* LuZnBiO (space group P4/nmm, No. 129): hybrid DFT (HSE06) calculated VBM–CBM gap 0.29 eV
* Lu2HgTe4 (space group P-3m1): r2SCAN+rVV10 calculated VBM–CBM gap 0.24 eV
* Ba2ZnS3 (space group C2/m, No. 12): hybrid DFT (HSE06) calculated VBM–CBM gap 2.81 eV; vs experiment: Ba2ZnS3 (Pnma): band gap = 3.18 eV (powder, optical absorption spectrum)
* δ-potassium hexafluoroaluminate: hybrid DFT (HSE06) calculated VBM–CBM gap 8.71 eV
* KNaMg2H6 (space group P-31m, No. 162): hybrid DFT (HSE06) calculated VBM–CBM gap 4.54 eV
* LiVF3 (space group R-3, No. 148): hybrid DFT (HSE06) calculated VBM–CBM gap 4.40 eV
* TlSn2F5 (space group P3, No. 143): DFT (r2SCAN) calculated VBM–CBM gap 3.50 eV
* Zr2IBr3 (space group P-6m2, No. 187): r2SCAN+rVV10 calculated VBM–CBM gap 0.49 eV